{"compound": "trigonal InAlPSb", "space_group": "P3m1", "system": "(11-20) facet, 6.5 Å slab", "method": "PBE", "calculated direct gap Eg,dir [eV]": 1.111}
{"compound": "trigonal ZrSSe", "space_group": "P3m1", "system": "ultrathin sheet, thickness of 4 layers", "lab value": "bulk ZrSSe (alloy, P-3m1): band gap 1.32 eV (optical absorption)", "method": "PBE+D3(BJ)", "calculated band-gap energy [eV]": 0.45}
{"compound": "In3Ga3As5Sb", "space_group": "P3m1", "system": "neutral As vacancy (site 2 of 5), 48-atom cell, from the pure elements", "method": "LDA", "remark": "doubtful: it includes the strain energy of another functional's geometry", "E_form [eV]": 2.92}
{"compound": "tetragonal TaRuN", "space_group": "P4/nmm", "system": "neutral ruthenium-on-tantalum antisite (Ru_Ta), 24-atom supercell", "method": "PW91", "average DOS within approximately ±0.4 eV of the Fermi level [states/eV per atom]": 0.736}
{"compound": "B1 indium nitride", "system": "(001) facet, 4.7 Å slab", "method": "PBE", "work function φ [eV]": 4.27}
{"compound": "monoclinic HfSSe", "space_group": "C2/m", "method": "HSE06@PBE", "calculated band-gap energy [eV]": 1.40}
{"compound": "monoclinic GaAl5PAs5", "space_group": "Pm", "system": "neutral vacancy on the arsenic sublattice (V_As) (site 2 of 5), pure-element reservoirs, 24-atom supercell", "method": "PET-MAD-S 1.6 (machine-learned potential)", "E_form [eV]": 4.13}
{"compound": "MnGa2S4", "space_group": "I-4", "system": "neutral Ga vacancy (site 2 of 2), 35-atom cell, from the pure elements", "method": "RPBE", "remark": "doubtful: it includes the strain energy of another functional's geometry", "E_form [eV]": 3.63}